Computed values

Within r²SCAN+U, orthorhombic Ti4Sr3O11 [Cccm, No. 66] is found to have a formation enthalpy of -3.42 eV atom⁻¹.

Within r2SCAN, orthorhombic NaSiNS [Pca2_1, No. 29] is found to have a formation enthalpy of -1.24 eV atom⁻¹.

Within BEEF-vdW, triclinic Ca20Si8O42C3 [P1, No. 1] is found to have a formation enthalpy of -2.92 eV atom⁻¹.

monoclinic Mo2WO8 [C2/m, No. 12] was studied in r²SCAN+U+rVV10, where its formation enthalpy equals -1.90 eV atom⁻¹.

cubic CuNa7Cl8 [Fm-3m, No. 225] was studied in r²SCAN+rVV10, where its formation enthalpy equals -1.92 eV atom⁻¹.

monoclinic W2ScLaN6 [C2/c, No. 15] was studied in HSE06, where its formation enthalpy equals -1.05 eV atom⁻¹.

Within r2SCAN, BaZr9C6O6 [C2/m] is found to have a formation enthalpy of -2.10 eV atom⁻¹.

alpha-lithium gallate was studied in r²SCAN+rVV10, where its formation enthalpy equals -2.23 eV atom⁻¹.

tetragonal Al4MoWLi2 [P4/mmm, No. 123] was studied in r2SCAN, where its formation enthalpy equals -0.03 eV atom⁻¹.

rhombohedral bismuth sulfide (Bi2S3) [R-3m, No. 166] was studied in vdW-DF-cx, where its formation enthalpy equals -0.40 eV atom⁻¹. When Bi2S3 (Pnma) is measured, the formation enthalpy is -143.1 kJ/mol, or -0.2966 eV/atom (298 K, tabulated standard enthalpy of formation).

Within r2SCAN, GeTa2O6 [P-1] is found to have a formation enthalpy of -2.69 eV atom⁻¹.

Within r2SCAN, chalcopyrite copper aluminum ditelluride is found to have a formation enthalpy of -0.43 eV atom⁻¹.

CuCoTe2 [P3m1] was studied in r²SCAN+rVV10, where its formation enthalpy equals 0.06 eV atom⁻¹.

monoclinic HfCoLa2O6 [C2/m, No. 12] was studied in r²SCAN+U, where its formation enthalpy equals -3.34 eV atom⁻¹.

Within r2SCAN, monoclinic Nb3LuO6 [Cm, No. 8] is found to have a formation enthalpy of -2.75 eV atom⁻¹.

Within r2SCAN, orthorhombic AlMnTi [Imma, No. 74] is found to have a formation enthalpy of -0.32 eV atom⁻¹.

Within r2SCAN, PbZr11N16 [Pm] is found to have a formation enthalpy of -1.55 eV atom⁻¹.

InGaZrSn4O13 [C2/m] was studied in HSE06, where its formation enthalpy equals -1.96 eV atom⁻¹.

monoclinic ZrCr2Te4 [Cm, No. 8] was studied in r²SCAN+rVV10, where its formation enthalpy equals -0.65 eV atom⁻¹.

monoclinic lithium metavanadate (LiVO3) [P2_1/c, No. 14] was studied in r²SCAN+U, where its formation enthalpy equals -2.42 eV atom⁻¹.

rhombohedral Sn2SbTe [R-3m, No. 166] was studied in r²SCAN+rVV10, where its formation enthalpy equals -0.11 eV atom⁻¹.

Within r2SCAN, cubic ZrC53 [F-43m, No. 216] is found to have a formation enthalpy of 0.36 eV atom⁻¹.

Within HSE06, wurtzite ZnO [P63mc] is found to have a formation enthalpy of -1.54 eV atom⁻¹. When it is measured, the formation enthalpy is -348.3 kJ/mol, or -1.805 eV/atom (zincite, 298 K).

Within r²SCAN+rVV10, triclinic FeW4N70Br [P1, No. 1] is found to have a formation enthalpy of 0.50 eV atom⁻¹.

Within HSE06, AlCrV2O6 [Ibca] is found to have a formation enthalpy of -2.73 eV atom⁻¹.

tetragonal Mg4P2IBr [I-4, No. 82] was studied in r²SCAN+rVV10, where its formation enthalpy equals -0.88 eV atom⁻¹.

hexagonal Nb4CN3 [P-6m2, No. 187] was studied in r2SCAN, where its formation enthalpy equals -1.07 eV atom⁻¹.

Within r²SCAN+U, triclinic Cu31Ca16SrO63F [P1, No. 1] is found to have a formation enthalpy of -1.52 eV atom⁻¹.

Within r²SCAN+U, triclinic Fe5NiO9 [P-1, No. 2] is found to have a formation enthalpy of -1.54 eV atom⁻¹.

tetragonal AgNa7Te4 [P4_2/nmc, No. 137] was studied in r²SCAN+rVV10, where its formation enthalpy equals -0.95 eV atom⁻¹.

Within r²SCAN+rVV10, LiGdAg8Cd2Sn4Se8S8 [C2] is found to have a formation enthalpy of -0.53 eV atom⁻¹.

Within r²SCAN+rVV10, Zr6TlAl6C9Sb2 [P-3m1] (no spin) is found to have a formation enthalpy of -0.62 eV atom⁻¹.